| formula | symmetry | case | theory | result | measured |
|---|---|---|---|---|---|
| HfTaSn2S8 | P2/m, #10 | freestanding sheet, 1 ML | rev-vdW-DF2 | density of states within about 0.2 eV of the Fermi energy 0.143 states/eV per atom | - |
| GaAlO3 | R3c, #161 | - | GGA-PBEsol | theoretical widest DOS gap near the Fermi level E_F 3.874 eV; theoretical energy separation between the highest filled and lowest empty states 3.874 eV | GaAlO3 (alloy, R-3c): band gap = 6.45 eV (film, XPS energy-loss onset) |
| NiZnS4 | P21/c, #14 | - | GGA-PBEsol | ΔH_f -0.38 eV atom⁻¹ | - |
| 3R-tungsten(IV) sulfide | R3m, #160 | - | DFT-LDA | theoretical electronic band gap 0.83 eV | optical gap = 2.07 eV (3R) |